{"formula": "tetragonal GeSi2C2Sn", "sg": "I-4m2", "case": "(100)-oriented surface, 7.0 Å thick", "xc": "GGA-PBE", "electronic density of states near the Fermi level (within about 0.2 eV) [states/eV per atom]": 0.250}
{"formula": "tetragonal RhPb2", "sg": "I4/mcm", "xc": "r2SCAN meta-GGA", "electronic density of states near the Fermi level (within about 0.2 eV) [states/eV per atom]": 0.525}
{"formula": "MgRh", "case": "slab cut parallel to the (110) plane, ~11 Å thick, outermost Rh replaced by Ni", "xc": "GGA-PBEsol", "remark": "doubtful", "electronic density of states near the Fermi level (within about 0.2 eV) [states/eV per atom]": 0.578}
{"formula": "orthorhombic nickel germanide", "sg": "Pnma", "case": "(100)-oriented surface, 8.0 Å thick", "xc": "GGA-PBEsol", "electronic density of states near the Fermi level (within about 0.2 eV) [states/eV per atom]": 0.577}
{"formula": "NiAl2", "case": "slab cut parallel to the (001) plane, ~12 Å thick ({001} of the parent tetragonal lattice), outermost Al replaced by Sn", "xc": "r2SCAN meta-GGA", "remark": "doubtful", "electronic density of states near the Fermi level (within about 0.2 eV) [states/eV per atom]": 0.300}
{"formula": "Zr3WRu2Si3", "sg": "Amm2", "xc": "BLYP", "electronic density of states near the Fermi level (within about 0.2 eV) [states/eV per atom]": 0.395}
{"formula": "orthorhombic CoCuAl2", "sg": "Pmc21", "case": "(010)-oriented surface, 5.1 Å thick", "xc": "vdW-DF-C09", "electronic density of states near the Fermi level (within about 0.2 eV) [states/eV per atom]": 0.753}
{"formula": "orthorhombic RuCoNiGe6", "sg": "Imm2", "xc": "GGA-PBEsol", "electronic density of states near the Fermi level (within about 0.2 eV) [states/eV per atom]": 0.437}
{"formula": "monoclinic TiVS4", "sg": "P2/m", "xc": "DFT-LDA", "electronic density of states near the Fermi level (within about 0.2 eV) [states/eV per atom]": 0.583}
{"formula": "monoclinic HfZrS2Te2", "sg": "Pm", "case": "free-standing 2D crystal, 1-layer", "xc": "DFT-LDA", "remark": "doubtful", "electronic density of states near the Fermi level (within about 0.2 eV) [states/eV per atom]": 0.207}
{"formula": "cubic indium", "sg": "Im-3m", "case": "(110)-oriented surface, 7.9 Å thick", "xc": "PW91", "remark": "doubtful", "electronic density of states near the Fermi level (within about 0.2 eV) [states/eV per atom]": 0.452}
{"formula": "Janus PtSSe", "sg": "P3m1", "xc": "DFT-LDA", "remark": "doubtful", "electronic density of states near the Fermi level (within about 0.2 eV) [states/eV per atom]": 0.154}
{"formula": "rhombohedral HfNbW2C3", "sg": "R3m", "case": "(11-20)-oriented surface, 7.9 Å thick", "xc": "GGA-PBE", "electronic density of states near the Fermi level (within about 0.2 eV) [states/eV per atom]": 0.527}
{"formula": "beta-iron monoboride", "sg": "Pnma", "xc": "GGA-PBEsol", "electronic density of states near the Fermi level (within about 0.2 eV) [states/eV per atom]": 0.784, "spin polarization around the Fermi energy [%]": -76.27, "maximum atom-resolved spin moment [μB]": 1.176, "measured": "ordered moment = 1.1 μB (for Fe, 4 K, magnetisation)"}
{"formula": "titanium monosilicide", "case": "slab cut parallel to the (010) plane, ~8 Å thick, outermost Ti replaced by Ta", "xc": "GGA-PBE", "electronic density of states near the Fermi level (within about 0.2 eV) [states/eV per atom]": 0.696}
{"formula": "hexagonal FeCo3", "sg": "P-6m2", "xc": "r2SCAN meta-GGA", "electronic density of states near the Fermi level (within about 0.2 eV) [states/eV per atom]": 0.890, "Fermi velocity averaged over the Fermi surface [10⁵ m/s]": 2.893, "spin polarization around the Fermi energy [%]": -71.37, "maximum atom-resolved spin moment [μB]": 2.740}